Simulation summary

Task: estimate the GGA-PBE result for chromite (FeCr₂O₄).
Answer: largest spin moment on one atom 3.395 μB

In the lab, unstrained PVO4 (Cmcm) shows an ordered moment of 0.8 μB (for V, 2 K, neutron powder diffraction).
Q: What does PW91 give for orthorhombic PVO₄ (Cmcm) (under uniaxial strain of -3.6% in the [100] direction) (remark: not the ground state)?
A: The largest spin moment on one atom is 1.908 μB.

Task: estimate the GGA-PBEsol result for GdZnPO (R-3m) (+1% uniaxial strain along [1-100], other dimensions held).
Answer: largest spin moment on one atom 6.763 μB, energy relative to the unstrained cell 0.900 meV/atom and uniaxial stress, positive in tension 1.911 GPa

Task: estimate the r²SCAN result for orthorhombic Ca₃Mn₂O₇ (Cmc2₁) (under uniaxial strain of +3% in the [001] direction).
Answer: largest spin moment on one atom 2.781 μB, energy relative to the unstrained cell 5.332 meV/atom and uniaxial stress, positive in tension 5.279 GPa

Task: estimate the LDA result for PbBiFeTiO₆ (Imm2) ((100) plane strained biaxially by -1.5%, remaining dimensions unchanged).
Answer: largest spin moment on one atom 4.008 μB

Task: estimate the rev-vdW-DF2 result for Mo3VTe8 (P-6m2) (+1.5% biaxial strain in the (0001) plane).
Answer: largest spin moment on one atom 0.845 μB, energy relative to the unstrained cell 4.614 meV/atom and mean in-plane stress, positive in tension 1.952 GPa

In the lab, MnS (Fm-3m) shows an ordered moment of 4.54 μB (for Mn, at 4.2 K, by neutron diffraction).
Task: estimate the LDA result for MnS (manganese sulfide) (Cmc2₁).
Answer: largest spin moment on one atom 3.591 μB

Task: estimate the r²SCAN result for Cs₂Co₂O₃ (Pnma).
Answer: largest spin moment on one atom 2.410 μB

Q: What does r²SCAN give for CdCr₂P₂O₁₀ (Fddd)?
A: The largest spin moment on one atom is 2.380 μB.

Q: What does HSE03 give for Ca₂TiVO₆ (P4/mmm) (remark: doubtful)?
A: The largest spin moment on one atom is 0.780 μB.

Q: What does PBE+U give for Fe₃NiTi₂O₈ (C2/c)?
A: The largest spin moment on one atom is 3.720 μB.

Task: estimate the HSE result for LiSrTiH₆ (F4̄3m) (under uniaxial strain of -2% in the [111] direction) (remark: doubtful: the cells may be in different spin or electronic states, so their differences needn't come from the stated change).
Answer: largest spin moment on one atom 0.846 μB